DFT results

- vacancy-ordered double perovskite Cs₂I₆Sn, based on the r²SCAN-rVV10 crystal structure: PBE0 computed band-gap energy 1.43 eV
- TiFe (space group Pm-3m): OFR2 net magnetic moment μ 0.00 Bohr magnetons per atom
- alpha-MgH2 (space group P42/mnm): DFT (LDA) formation enthalpy -0.30 eV atom⁻¹ [expt.: formation enthalpy -75.3 kJ/mol, or -0.26 eV/atom (298.15 K)]
- tistarite (O₃Ti₂): DFT (r2SCAN) net magnetic moment μ 0.00 Bohr magnetons per atom
- O₁₁Pr₂Te₄ (space group C2/c, monoclinic): r²SCAN+D3 (remark: 4f levels left out) computed Eg^dir 3.99 eV
- vacancy-ordered double perovskite Br₆Cs₂Te (space group Fm3̄m, cubic): RPBE volume 47.3 Å³ per atom [expt.: volume 35.71 Å³/atom (diffraction)]
- BCo₂ (space group I4/mcm, tetragonal): rVV10 lattice constant a 4.968 Å, cell length c 4.272 Å [expt.: a = 5.016, c = 4.22 Å (diffraction)]
- KSbSe₂ (space group P1̄, triclinic), based on the r²SCAN-rVV10 crystal structure: mTASK computed band-gap energy 2.44 eV
- rocksalt CaO (space group Fm3̄m, cubic): DFT (PBE) static relative permittivity 16.8 [expt.: static permittivity 11.8 (NaCl type)]
- N₆Sr (space group Fddd, orthorhombic): r²SCAN+D3 computed Eg^dir 4.18 eV
- O₄SiZr (space group I4₁/amd, tetragonal): BEEF-vdW shear modulus of a randomly oriented polycrystal 97.5 GPa, effective isotropic Young modulus Y 252 GPa, isotropic Poisson's ratio 0.292, elastic constant C11 368 GPa, elastic constant C12 54.1 GPa, elastic constant C13 141 GPa [expt.: shear modulus 109.3 GPa (single crystal, 295 K, Voigt-Reuss-Hill average of measured adiabatic elastic constants), Young's modulus 165 GPa (zircon, ceramic, 298 K), Poisson's ratio 0.25 (zircon, 298 K), C11 424.3 GPa (zircon, single crystal, 298 K, nonmetamict), C12 70.3 GPa (zircon, single crystal, set iii of three), C13 154.2 GPa (zircon, single crystal, 298 K)]
- wolframite InNbO₄: DFT (r2SCAN) formation enthalpy -2.51 eV atom⁻¹
- Ba₃Dy₂P₄S₁₆ (space group Pbcn, orthorhombic): r²SCANh (remark: 4f levels left out) computed band-gap energy 3.39 eV
- calcite-type VBO3 (space group R-3c): BLYP local spin moment on V 1.61 Bohr magnetons
- δ-Er₂S₃, r2SCAN-optimized structure: LAK (remark: 4f levels left out) computed band-gap energy 2.09 eV [expt.: band gap 2.58 eV (monoclinic, single crystal)]
- half-Heusler LiPZn: hybrid DFT (HSE06) lattice constant a 5.730 Å [expt.: a = 5.756 Å (powder)]
- NiO₄W (space group P2/c, monoclinic): PBE+D3 lattice constant a 4.568 Å, b-axis length 5.674 Å, cell length c 4.922 Å, interaxial angle β 89.86 ° [expt.: a = 4.599, b = 5.664, c = 4.91 Å (powder X-ray diffraction, on the paper's own axes)]
- rocksalt AgF: vdW-DF3-opt2 lattice constant a 4.936 Å [expt.: a = 4.92 Å (rocksalt, 298 K)]
- rocksalt CoO (space group Fm3̄m, cubic): AM05 (remark: the mean of the levels into which its lower symmetry splits it) TO phonon frequency at Γ 355 cm-1 [expt.: zone-centre TO phonon 349 cm⁻¹ (infrared)]
- BaSn₅ (space group P6/mmm, hexagonal): vdW-DF2 vL 2.60 km s⁻¹, transverse elastic wave velocity 1.21 km s⁻¹, Debye temperature 119 K [expt.: Debye temperature 182 K (roughly, from the low-temperature heat capacity, on a single crystal)]
- CsHgSe₃Y (space group Cmcm, orthorhombic): r²SCAN+D4 formation enthalpy -1.45 eV atom⁻¹
- Ba₃ClO₁₀P₃ (space group Pca2₁, orthorhombic): SCAN volume 16.6 Å³ per atom [expt.: volume 16.64 Å³/atom (293 K, diffraction)]
- CaF2 (space group Fm-3m): MS2 formation enthalpy -3.94 eV atom⁻¹ [expt.: formation enthalpy -1219.6 kJ/mol (fluorite, 298.15 K)]
- BaLa2ZnO5 (space group I4/mcm): revPBE lattice constant a 6.992 Å, cell length c 11.794 Å [expt.: a = 6.909, c = 11.591 Å (diffraction)]